Simulation summary

Compound & Space group & Case & lab value & Theory & Remark & Result \\
\hline
TaMo2S2Se4 & P3m1 & - & - & rVV10 & - & ΔH_f -0.60 eV per atom \\
magnesium tin nitride (MgSnN2) & I-42d & - & - & r2SCAN & - & direction-averaged hole mass m_h (harmonic mean) 0.426 m₀ \\
MgTi2Cr & P4/mmm & - & - & optB88-vdW & - & cell volume per atom 16.7 Å³/atom \\
V-Rh compound VRh2 & Cmcm & - & - & r2SCAN & without LO-TO splitting & highest-frequency Γ mode without LO–TO splitting 255 cm⁻¹ \\
MgPb2SnTe4 & C2/m & - & - & PBEsol & - & avg. NN distance at the Te site (6 neighbors) 3.143 Å \\
ordered In0.4Ga0.6P0.8Sb0.2 & R3m & -1.6% biaxial strain in the (0001) plane & - & PET-MAD-S 1.6 (machine-learned potential) & - & cell volume per atom 23.5 Å³/atom \\
LiPr2O3H & Immm & - & - & MACE-MPA-0 (machine-learned potential) & - & VRH shear modulus G 82.19 GPa; Hill-averaged Young's modulus 204.3 GPa; VRH Poisson's ratio 0.243; speed of sound (longitudinal, polycrystalline) 6.042 km/s; isotropic aggregate V_S 3.520 km/s; Debye temperature derived from elastic moduli 506.6 K \\
cadmium tin iodide (CdSn2I6) & C2/m & -0.5% uniaxial strain along [100] & - & r²SCAN+rVV10 & - & theoretical minimum vertical band gap 2.163 eV \\
ordered Mg0.5Cd0.5S0.5Te0.5 & P3m1 & -0.5% uniaxial strain along [0001] & - & r2SCAN & - & elastic strain energy 0.129 meV per atom; uniaxial stress (+ tensile, − compressive) -0.285 GPa \\
lead fluoride (PbF3) & Fm-3m & - & - & r2SCAN & - & density ρ 4.821 g/cc; mean nearest-neighbour distance 2.122 Å; lattice parameter along the a axis 8.996 Å; avg. NN distance at the Pb site (6 neighbors) 2.249 Å \\
Ta4GeSn3 & P-43m & - & - & r2SCAN & - & cell volume per atom 29.3 Å³/atom \\
cesium sodium sulfide (CsNaS) & P4/nmm & - & - & PBE0 & - & theoretical band gap E_g 4.36 eV \\
BaMg4Sn2Si & P4/mmm & - & - & HSE06 & - & theoretical band gap E_g 0.00 eV \\
monoclinic copper germanium sulfide & Cc & +1% biaxial strain in the (010) plane & - & r2SCAN & - & longest S bond length in the first coordination shell 2.370 Å; strain perpendicular to the (010) plane -0.702 % \\
lithium aluminum hydride (Li2AlH5) & P4/mmm & - & - & r2SCAN & - & cell volume per atom 10.0 Å³/atom \\
TiHfO4 & I41/a & - & - & r2SCAN & without LO-TO splitting & highest-frequency Γ mode without LO–TO splitting 786 cm⁻¹ \\
RbCaSbI6 & P312 & +1.5% biaxial strain in the (0001) plane & - & r2SCAN & - & cell volume per atom 48.9 Å³/atom \\
Ga5PAs4 & I-4m2 & +1.6% biaxial strain in the (001) plane, other dimensions held & unstrained GaP0.2As0.8 (alloy, F-43m): band gap 1.65 eV (300 K, direct, electroreflectance) & LDA & - & theoretical minimum vertical band gap 0.195 eV \\
gallium aluminum phosphide (Ga2AlP3) & C222 & - & - & TASK & - & theoretical band gap E_g 2.38 eV \\
cesium strontium zinc bromide (Cs2SrZnBr6) & Fm-3m & - & - & GW (G0W0 from HSE06) & - & theoretical band gap E_g 5.67 eV \\
La-Y-Pt-Pd compound LaYPtPd & F-43m & - & - & rVV10 & - & theoretical band gap E_g 0.00 eV \\
SnZn3Se3Te & R3m & - & - & optB88-vdW & - & average DOS within approximately ±0.2 eV of the Fermi level 0.182 states/eV per atom \\
bismuth sulfide bromide (BiSBr) & P21/m & +1.6% biaxial strain in the (100) plane, other dimensions held & BiSBr (Pnma): smallest direct gap 1.97 eV (nanostructure, diffuse reflectance) & HSE06+D3 & - & theoretical minimum vertical band gap 2.622 eV; elastic strain energy 2.299 meV per atom; mean in-plane stress (negative in compression) 0.754 GPa \\
Mn-Co-Ni-Tl compound MnCoNiTl & F-43m & - & - & r2SCAN & - & density ρ 11.08 g/cc; mean nearest-neighbour distance 2.637 Å; lattice parameter along the a axis 6.091 Å; avg. NN distance at the Tl site (8 neighbors) 2.637 Å \\